| crystal | symmetry | system | method | remark | result | lab value |
|---|---|---|---|---|---|---|
| CsSb | P63/mmc | - | DFT (LDA) | - | density of states within about 0.2 eV of the Fermi level 4.110 states/eV per atom; mean Fermi velocity 1.002 10⁵ m/s; energy relative to the P212121 structure 1104 meV/atom | - |
| hollandite-type KCr₄O₈ | - | - | PBE+U | - | magnetic moment 0.69 μB per atom | saturation moment per atom 0.68 μB |
| orthorhombic TiMo₂CrB₄ | Amm2, orthorhombic | biaxially strained by +2% in the (100) plane, cell otherwise fixed | DFT (PBE) | - | magnetic moment 0.09 μB per atom | - |
| trigonal TiSi₃O₈ | P3, trigonal | using the GeSi₃O₈ cell parameters | hybrid DFT (HSE06) | - | calculated smallest direct gap 6.315 eV | - |
| trigonal Ga₂AlPAs₂ | P3m1, trigonal | uniaxial strain ε = +2.4% along [0001] | PW91 | - | energy relative to the unstrained cell 5.185 meV/atom; uniaxial stress, positive in tension 3.043 GPa | - |
| orthorhombic In₃Na₅O₄ | Pmm2, orthorhombic | uniaxially strained by +1% along [010], zero transverse strain | DFT (r2SCAN) | - | mean distance to the nearest neighbour 2.248 Å; shortest distance from In to its first shell of neighbours 2.139 Å; longest distance from In to its first shell of neighbours 2.276 Å | - |
| tetragonal NbAsO₅ | P4/nmm, tetragonal | uniaxial strain ε = -2% along [110] | DFT (PBE) | - | energy relative to the unstrained cell 2.280 meV/atom; uniaxial stress, positive in tension -2.553 GPa | - |
| CaCoSi2O6 | C2/c | spins ferromagnetic | PBE+U | - | magnetic moment 0.30 μB per atom | - |
| AlB2-type VB2 | P6/mmm | +1.6% uniaxial strain along [1-100], other dimensions held | WC | - | density of states within about 0.2 eV of the Fermi level 0.416 states/eV per atom; mean Fermi velocity 4.790 10⁵ m/s | - |
| monoclinic Ta₅Pt₃Si₈ | Pm, monoclinic | - | DFT (r2SCAN) | - | density 11.80 g/cm³; mean distance to the nearest neighbour 2.479 Å; lattice constant a 6.605 Å; lattice constant b 3.532 Å; lattice constant c 10.37 Å; β of the conventional cell 94.38 ° | - |
| MgZn2O3 | I-4m2 | -1.2% biaxial strain in the (001) plane | vdW-DF-C09 | without LO-TO splitting | highest zone-center phonon 614 cm⁻¹ | - |
| RbLiSO | P3m1 | - | GW (G0W0@PBEsol) | - | calculated smallest direct gap 2.758 eV | - |
| hexagonal TaRuCN | P-6, hexagonal | - | PET-OMat-S (machine-learned potential) | - | elastic constant C11 227.2 GPa; elastic constant C12 269.2 GPa; elastic constant C13 224.0 GPa; elastic constant C33 438.3 GPa; elastic constant C44 34.47 GPa | - |
| NbW3O8 | - | sheet | DFT (PBE) | - | work function 7.29 eV | - |
| cubic LuFeTe₃ | Pm-3m, cubic | - | PET-OMat-S (machine-learned potential) | without LO-TO splitting | highest zone-center phonon 198 cm⁻¹ | - |
| cubic Co | Fm-3m, cubic | - | DFT (PBEsol) | - | density of states within about 0.2 eV of the Fermi level 1.183 states/eV per atom; mean Fermi velocity 3.700 10⁵ m/s; spin polarisation near the Fermi level -73.35 %; largest spin moment on one atom 1.693 μB | Co (cubic close-packed (fcc), nanocrystalline, Fm-3m): ordered moment 1.8 μB (film, 21.6 nm, for Co, 300 K, SQUID magnetometry) |
| MgZnSe2 | P3m1 | +0.8% biaxial strain in the (0001) plane | vdW-DF-cx | without LO-TO splitting | highest zone-center phonon 297 cm⁻¹ | - |
| Ce2RuFeSi2 | P-4m2 | - | PET-OMat-S (machine-learned potential) | - | elastic constant C44 12.71 GPa | - |
| MgCd4Se5 | I-4m2 | - | DFT (PBE) | doubtful: it includes the strain energy of another functional's geometry | formation energy -0.73 eV per atom | - |
| SnGeO4 | P21/c | +1.6% biaxial strain in the (001) plane | DFT (PBE) | - | volume 10.7 Å³ per atom | - |
| HfPtS4 | P2/m | - | PBE+D3(BJ) | - | formation energy -0.99 eV per atom | - |
| orthorhombic ZrTiO₄ | Cmmm, orthorhombic | under biaxial strain of +2% in the (001) plane | DFT (PBE) | - | hole mass (harmonic mean over directions) 2.787 m_e; energy relative to the unstrained cell 8.859 meV/atom; mean in-plane stress, positive in tension 6.093 GPa | - |
| WSeTe | - | sheet | DFT (PBEsol) | doubtful | electron affinity 3.23 eV | - |
| tetragonal La₂MnAlO₆ | P4/mmm, tetragonal | at p = 12 GPa | vdW-DF-cx | - | density of states within about 0.2 eV of the Fermi level 0.228 states/eV per atom | - |